Measurements on unstrained AlH3 (Pnnm) find a volume of 9.52 Å³/atom (293 K, diffraction). α-alane (AlH$_{3}$) (ε$_{biax}$ = -0.75% in the (0001) plane) was studied in PBE, where its average volume per atom equals 8 Å³ per atom.

ordered Al$_{0.75}$In$_{0.25}$ (space group I4/mmm) was studied in rSCAN, where its average volume per atom equals 19 Å³ per atom.

Experimentally, Nb3Sn (Pm-3n) has a volume of 18.49 Å³/atom (diffraction). cubic Nb$_{3}$Sn was studied in PET-OMat-S (machine-learned potential), where its average volume per atom equals 19 Å³ per atom.

Measurements on O2Sn (P42/mnm) find a volume of 11.92 Å³/atom (diffraction). tetragonal rutile O$_{2}$Sn was studied in PBEsol, where its average volume per atom equals 12 Å³ per atom.